DFT results

DFT-r2SCAN predicts that copper(II) sulfide (P4_2/mmc, tetragonal) (at 10 GPa) has a density of states within about 0.2 eV of the Fermi energy of 0.361 states/eV per atom and an avg. Fermi velocity vF of 6.634 10⁵ m/s.
DFT-PBE gives orthorhombic zinc germanium nitride a lattice parameter a of 5.511 Å, a lattice constant b of 6.496 Å, a c-axis lattice parameter of 5.249 Å, a ρ_calc of 5.869 g/cm^3, a mean nearest-neighbour distance of 1.919 Å and a shortest center-to-vertex distance in the Zn coordination polyhedron of 2.049 Å. Measurements on it find a = 5.45 Å (powder, neutron diffraction, on the paper's own axes).
MACE-MPA-0 (machine-learned potential) gives GaAlO3 (gallium aluminum oxide) (Cm, monoclinic) ((001) plane strained biaxially by +2.25%) a volume per atom of 10.6 A^3/atom.
HSE06@PBE gives a 2D sheet of BiSb3Se6 an electron affinity χ of 4.68 eV.
DFT-PBE predicts that TiNb2N3 (titanium niobium nitride) (C2/m, monoclinic) (C2/m-ordered) has a volume per atom of 10.4 A^3/atom.
DFT (LDA) predicts that AsGaInSb (P3m1, trigonal) (strained +1.5% in shear between [0001] and [1-100]) (remark: without LO-TO splitting) has a highest-frequency Γ mode without LO–TO splitting of 246 cm⁻¹.
RPBE+SOC gives O3-LiMoO2 a density of states within about 0.2 eV of the Fermi energy of 0.250 states/eV per atom and an avg. Fermi velocity vF of 6.616 10⁵ m/s.
rSCAN predicts that SSe2V2 (P-3m1, trigonal) has a density of states within about 0.2 eV of the Fermi energy of 0.703 states/eV per atom, a spin polarisation near the Fermi level of 100 % and a largest atomic spin magnetic moment of 2.007 μ_B.
DFT-PBEsol predicts that Ag2K2SeTe (P4mm, tetragonal) has an average electron effective mass of 0.12 mₑ.
revPBE gives BaMgC2O6 (R-3c) (remark: doubtful: it includes the strain energy of another functional's geometry) an energy difference ΔE with respect to the R-3m phase of -5.46 meV per atom.
DFT-PBE gives CaVS3 (calcium vanadium sulfide) (P4mm, tetragonal) (ferromagnetic configuration) a lattice parameter a of 4.447 Å, a c-axis lattice parameter of 5.719 Å, a ρ_calc of 2.749 g/cm^3 and a mean nearest-neighbour distance of 2.371 Å.
PET-MAD-S 1.6 (machine-learned potential) gives Cd4S2SeTe (P3m1) a volume per atom of 28.5 A^3/atom.